post-perovskite MgGeO3 [Cmcm, orthorhombic]
functional: PBE0@PBE
calculated energy band gap: 5.22 eV
experimental value: MgGeO3 (Pbca): optical gap 5.68 eV (polycrystal, 295 K, diffuse reflectance)

iron nickel oxide (FeNiO2) [P3m1, trigonal]
functional: PBEsol
calculated energy band gap: 0.00 eV

Sn3SiC4 [P-43m, cubic], +1.6% biaxial strain in the (001) plane, other dimensions held
functional: HSE06@PBE
calculated energy band gap: 2.21 eV

lithium bromide (LiBr) [F-43m, cubic]
functional: PBE0
calculated energy band gap: 6.98 eV
experimental value: LiBr (Fm-3m): band gap 7.9 eV

K3Bi [Fm-3m], at 2 GPa
functional: HSE06
calculated energy band gap: 1.29 eV

hafnium molybdenum nitride (HfMoN2) [P-3m1, trigonal], -1% biaxial strain in the (10-10) plane
functional: PBE
calculated energy band gap: 0.00 eV

Mn2SbPSe6 [R3, rhombohedral], -1.2% biaxial strain in the (0001) plane
functional: rVV10
calculated energy band gap: 0.00 eV

lead titanium oxide (PbTiO3) [R3m, rhombohedral]
functional: GW (G0W0@LDA)
calculated energy band gap: 3.57 eV

Pb5STe4 [I4/mmm, tetragonal], +0.75% biaxial strain in the (001) plane
functional: PBE
calculated energy band gap: 0.54 eV

normal spinel MgGa2O4, -3% biaxial strain in the (001) plane, other dimensions held
functional: mBJ
calculated energy band gap: 5.92 eV

Pb2GeSe3 [P-3m1, trigonal], +0.5% biaxial strain in the (10-10) plane
functional: PBE0
calculated energy band gap: 0.00 eV

anatase-type ZrO2 [I4_1/amd, tetragonal], -3% biaxial strain in the (110) plane
functional: GW (G0W0@PBE)
calculated energy band gap: 5.47 eV
experimental value: ZrO2 (phase not stated): band gap 5.8 eV (gate oxide)